DFT results

With DFT-PBEsol, we obtain for TiRu2GeO8 in Immm (remark: doubtful) a volume of 10.4 Å^3/atom. With DFT-PBEsol, we obtain for BaCu2As2 in I4/mmm a volume of 19.8 Å^3/atom. Calculations on WCu in P4/nmm with vdW-DF-cx yield a volume of 14.0 Å^3/atom. With PBE+D3(BJ), we obtain for ordered SnS1.5Se0.5 in Pm a volume of 23.4 Å^3/atom. With SevenNet-0 (machine-learned potential), we obtain for PbSi2Ge3 in Imm2 a volume of 25.6 Å^3/atom. With DFT-PBE, we obtain for RuCoSi2 in P4/mmm a volume of 11.7 Å^3/atom. Calculations on ordered Al0.75Ga0.25As in P-43m with MACE-MPA-0 (machine-learned potential) yield a volume of 23.5 Å^3/atom. Calculations on Ga3AlO6 in R3 with MACE-MPA-0 (machine-learned potential) yield a volume of 9.6 Å^3/atom. Calculations on InGa2As3 in Cmc21 with DFT-PBE yield a volume of 25.6 Å^3/atom. Calculations on In3PAsSb in Cm with PET-OMAD-S (machine-learned potential) yield a volume of 29.1 Å^3/atom. Calculations on ordered HfGe0.5Si1.5N4 in Pm with PET-OMAD-S (machine-learned potential) yield a volume of 12.5 Å^3/atom. Calculations on Ca2NI in R-3m with MACE-MPA-0 (machine-learned potential) yield a volume of 23.1 Å^3/atom. Calculations on Ni3RuAl4 in Im-3m with PET-OMat-S (machine-learned potential) yield a volume of 12.4 Å^3/atom. Calculations on δ-WN in P-6m2 with PET-OMat-S (machine-learned potential) yield a volume of 10.4 Å^3/atom. When it is measured, the volume is 10.23 Å³/atom (diffraction). With DFT-PBEsol, we obtain for Sr2HfSnO6 in I4/m a volume of 13.3 Å^3/atom. Calculations on titanium aluminide in P-6m2 with DFT-PBEsol yield a volume of 16.2 Å^3/atom. With PBE+D3(BJ), we obtain for MoSSe in Cm a volume of 18.5 Å^3/atom. With MEAM (force field), we obtain for CoCu in C2/m a volume of 11.6 Å^3/atom. Calculations on ordered In0.5Ga0.5N in P3m1 with GFN1-xTB (tight binding) yield a volume of 15.0 Å^3/atom. Calculations on B2 MgAg with DFT-r2SCAN yield a volume of 18.0 Å^3/atom. Measurements on it find a volume of 18.16 Å³/atom (diffraction). With PET-OMat-S (machine-learned potential), we obtain for Mn2ZnAl in P4/mmm a volume of 13.4 Å^3/atom. Calculations on FeTeO4F in C2/c with SevenNet-0 (machine-learned potential) (remark: not the ground state) yield a volume of 14.9 Å^3/atom. Calculations on Ti2Nb2Co3Ru in Fmmm with MACE-MPA-0 (machine-learned potential) (remark: doubtful: it relaxed to a cell whose proportions differ from the given one's by over 8%) yield a volume of 14.2 Å^3/atom. Calculations on NiSi2 in Fm-3m with DFT (LDA) yield a volume of 12.8 Å^3/atom. Experiment gives it a volume of 13.17 Å³/atom (diffraction). With SevenNet-l3i5 (machine-learned potential), we obtain for Ba3Mg2ZnB3O9F3 in R3 a volume of 14.1 Å^3/atom. With MACE-MPA-0 (machine-learned potential), we obtain for TaVC in P3m1 a volume of 12.6 Å^3/atom. With rev-vdW-DF2, we obtain for Hf2TaGe4Si2 in C222 a volume of 16.9 Å^3/atom. Calculations on Ir2PtPdSi4 in Pm with PET-OMat-S (machine-learned potential) yield a volume of 14.8 Å^3/atom. With CHGNet 0.3.0 (machine-learned potential), we obtain for zincblende gallium antimonide a volume of 30.0 Å^3/atom. With DFT-PBEsol, we obtain for Nb2CO2Se in P2_1 a volume of 15.1 Å^3/atom. Calculations on Cd2ZnTe3 in I-4m2 with bond-order (force field) yield a volume of 31.7 Å^3/atom. With DFT-PBE, we obtain for ordered K0.25Na0.75CuMoN2 in I-4m2 a volume of 15.5 Å^3/atom.